DFT results

At the DFT-LDA level, InGaZnO4 [R3m] (-3% uniaxial strain along [0001]) shows an atomic volume of 11.2 A^3/atom. At the DFT-LDA level, MnNiP [P-62m] (+1.5% biaxial strain in the (0001) plane) shows an atomic volume of 10.8 A^3/atom. According to PET-OMat-S (machine-learned potential), OsRhAl2 [Fm-3m] has an atomic volume of 13.6 A^3/atom. At the DFT-LDA level, WMo5 [P4/mmm] (-1.6% strain applied along the [001] axis) shows an atomic volume of 15.1 A^3/atom. According to MACE-MPA-0 (machine-learned potential), ZnSiO3 [Imm2] ((100) in-plane biaxial strain of -1.2%) has an atomic volume of 9.0 A^3/atom. Experimentally, unstrained ZnSiO3 (C2/c) has a volume of 11.05 Å³/atom (diffraction). At the DFT (PBEsol) level, CdHgTe2 [Pmc21] (+2.4% uniaxial strain along [100]) shows an atomic volume of 34.7 A^3/atom. At the DFT-LDA level, GaAlAsSb [P3m1] ((0001) in-plane biaxial strain of -1%) shows an atomic volume of 24.5 A^3/atom. At the DFT (PBE) level, Li4ClI3 [Cm] (at 0.5 GPa) shows an atomic volume of 29.4 A^3/atom. At the r2SCAN meta-GGA level, ZrWC2 [R-3m] shows an atomic volume of 11.5 A^3/atom. At the MACE-MPA-0+D3(BJ) (machine-learned potential) level, HfZr3O8 [Pm] (-1.2% biaxial strain in the (001) plane) shows an atomic volume of 11.9 A^3/atom. According to r2SCAN+D4, B3 MgTe has an atomic volume of 33.3 A^3/atom. As measured, MgTe (P63mc) has a volume of 32.42 Å³/atom (diffraction). At the DFT-LDA level, rock-salt GeSe [Fm-3m] shows an atomic volume of 21.0 A^3/atom. As measured, GeSe (Pnma) has a volume of 22.57 Å³/atom (diffraction). According to DFT (PBEsol), Hg3S2Se [P-3m1] has an atomic volume of 21.1 A^3/atom. At the DFT (PBE) level, ScLuO3 [P3m1] ((0001) in-plane biaxial strain of +1.6%) shows an atomic volume of 12.4 A^3/atom. According to DFT (PBEsol), CsScBr2Cl [P4/mmm] ((110) in-plane biaxial strain of +2.25%) has an atomic volume of 29.8 A^3/atom. According to EAM (force field), NiPt [Pm-3m] has an atomic volume of 12.3 A^3/atom.